Calculations on K₂PtS₂ (#71) with r2SCAN+rVV10 yield a shear modulus of 23 GPa and a Young's modulus of 60 GPa.
With r2SCAN, with independent particles, we obtain for LiBa₂Ag₃Bi₄ (#115) a film's extinction coefficient k at 365 nm of 2.47 and a film's refractive index n at 365 nm of 2.37.
With r²SCAN, we obtain for anti-Ruddlesden–Popper Ba4As2O (I4/mmm) a computed band gap of 1.0 eV.
With r²SCAN, we obtain for Pd₅Te₆ (#12) a ratio of the second-greatest to the greatest of the three principal plasma energies of 0.97, a share of sunlight that a flat surface absorbs of 24 %, a transmittance of daylight through a film 10 nm thick of 40 %, a plasmonic quality −ε1/ε2 at 800 nm of 1.37, a reflectance at 800 nm of 81 % and a contrast of the reflectance between polarisations at 800 nm of 9 points.
Calculations on Li₂SiSe₃ (#36) with r²SCAN yield an energy of formation of -1.0 eV/atom.
With Boltzmann transport at a constant relaxation time (r2SCAN's bands fitted to HSE06's, with spin-orbit coupling), we obtain for Mg₂Ge₂As₃P (#5) (temperature: 600, bands: hse06, doping: 19) a Seebeck coefficient with 10¹⁹ electrons per cm³ at 600 K from the bands alone of -387 μV/K, a conductivity mass with 10¹⁹ electrons per cm³ at 600 K of 0.34 mₑ, a complexity factor with 10¹⁹ electrons per cm³ at 600 K of 5.0, a peak power factor with electrons at 600 K for 10 fs of 66.4 μW/(cm K²), a peak power factor with electrons at 600 K for 10 fs along the best axis of 70.2 μW/(cm K²) and a ratio of the best axis's peak power factor with electrons at 600 K to the worst axis's at that doping of 1.1.
With r²SCAN, we obtain for NaCaNdF₆ (#143) an energy of formation of -4.1 eV/atom.
With r2SCAN with independent particles and HSE06's gap, we obtain for Ba3SiO5 (I4/mcm) a Abbe number of 47.0.
Calculations on Fe₃Pd₄ (#12) with PBEsol yield a mean spin polarisation of a current that phonons alone scatter of 96 %, a largest spin polarisation along any direction of a current that phonons alone scatter of 97 %, a size of the mean spin polarisation of a current that phonons alone scatter of 96 % and a phonon-limited resistivity at 300 K along the best direction of 2.88 μΩ cm.
With AMSET without the carriers' screening of phonons (r2SCAN's bands fitted to HSE06's, with spin-orbit coupling), we obtain for ZnIn₂GeN₄ (#7) (temperature: 600, bands: hse06, carriers: holes, doping: 19) a Seebeck coefficient with 10¹⁹ holes per cm³ at 600 K by AMSET of 429 μV/K, a peak power factor with holes at 600 K by AMSET of 12.6 μW/(cm K²), a peak power factor with holes at 600 K by AMSET along the best axis of 13.5 μW/(cm K²), a ratio of the best axis's peak power factor with holes at 600 K by AMSET to the worst axis's at that doping of 1.2 and a peak figure of merit with holes at 600 K for an assumed lattice of 0.44.
With r²SCAN, we obtain for Na2BaF4 (Pnma) (no spin) a volume of 15 Å³/atom.
With r²SCAN, we obtain for Sm2MgGe2 (P4/mbm) a width of the hyperbolic range of photon energy of 0.00 eV, a chroma C* of 1, a lightness L* of 74, a redness a* of -1, a yellowness b* of 0.0 and a least plasma energy over polarisations of 2.25 eV.
With r2SCAN+U, we obtain for Mn5OF11 (P1) an energy of formation of -2.7 eV/atom.
With r²SCAN, we obtain for a (001) slab of NaLaTa₂O₇ (#119) a surface energy of 0.6 J/m2.
Calculations on Sb2AsS2 (C2/m) (gap: HSE06, wavelength: 589, thickness: 500) with r2SCAN+rVV10 yield a computed Kane energy of the transition across the least direct gap of 0.48 eV.
With r2SCAN, harmonic, we obtain for ScAg2 (I4/mmm) a lowest optical phonon at Γ (negative if imaginary) by r2SCAN of 124 cm⁻¹, a highest phonon at Γ without the LO shift by r2SCAN of 213 cm⁻¹, a lowest phonon among the waves that double the cell (negative if imaginary) by r2SCAN of 32 cm⁻¹, a most imaginary phonon (negative, or 0 if there is none) by r2SCAN of 0 cm⁻¹, a top of the phonon spectrum by r2SCAN of 247 cm⁻¹ and a mean phonon frequency by r2SCAN of 136 cm⁻¹.
With BSE on r2SCAN, we obtain for MgCN2 (R-3m) (element: N) a depth of the N K edge's first peak under the conduction band by the Bethe-Salpeter equation of 2.9 eV and a linear dichroism of the N K edge of 6.68 Mb.
Calculations on RaMg₂(AsO₄)₂ (#148) with r²SCAN yield a density of 5.22 g/cm³, an energy above competing phases of -36 meV/atom and a cohesive energy of 4.91 eV/atom.
With Boltzmann equation in r2SCAN+rVV10, we obtain for PbCu₂CdTe₃S (#8) a share of the lattice thermal conductivity that is tunnelling between modes at 300 K by the Boltzmann equation in r2SCAN of 2.70 % and a mean width of the phonons, as a share of their frequency, in r2SCAN with dispersion forces at 300 K of 2.4 %.
With HSE06, we obtain for Cu2HgGeSeS3 (Cm) a computed band gap of 1.0 eV.
With r2SCAN+U, we obtain for inverse spinel NiFe₂O₄ (#91) (temperature: 300, grain: 20) a share of the heat-carrying phonons' scattering that is by four-phonon collisions at 300 K by the Boltzmann equation in r2SCAN+U of 3.5 % and a free path beyond which half of the heat is carried at 300 K by the Boltzmann equation in r2SCAN+U of 224.0 nm.
With HSE06, we obtain for Sr₄Zr₃O₁₀ (#61) a volume of 14 Å³/atom.
Calculations on Cu3SiTe4 (I-42m) with r2SCAN+rVV10 yield a net moment of 0.0 μB/atom.
Calculations on a (121) slab of CaHfS₃ (#62) with r2SCAN+rVV10 yield a surface energy of 0.8 J/m2.
With r²SCAN, we obtain for Ba2LuSbO6 (Fm-3m) a bulk modulus of 149 GPa.
Calculations on Nb₂AlC MAX phase with PBEsol yield a phonon-limited resistivity at 300 K of 16 μΩ cm. In experiments on it, the resistivity is 39 μΩ cm (295 K).
Calculations on Au₃In (#59) with r²SCAN yield an energy of formation of -0.1 eV/atom.
Calculations on MoZn₃ (#221) with isotropic Eliashberg theory in r2SCAN yield a superconducting temperature by isotropic Eliashberg theory in r2SCAN, with any correction for spin-orbit coupling of 0.0 K.
With r²SCAN, we obtain for a (101) slab of LiRhHfO₄ (#74) a surface energy of 1.4 J/m2.
Calculations on a (302̄) slab of CdGa₄As₄S (#8) with r²SCAN yield a surface energy of 0.6 J/m2.
Calculations on Ti4CuO2 (R-3m) with r²SCAN yield a density of 5.58 g/cm³, an energy above competing phases of 130 meV/atom, a cohesive energy of 5.63 eV/atom and a states at Fermi level of 0.61 per eV per atom.
With r²SCAN, we obtain for NbW2C2 (R-3m) a resistivity times mean free path of 9.5 10⁻¹⁶ Ω m², a resistivity times mean free path, along the best axis of 8.4 10⁻¹⁶ Ω m², a resistivity times mean free path, along the worst axis of 12.7 10⁻¹⁶ Ω m² and a spin polarisation of the current, negative for the minority spin of 0.00 %.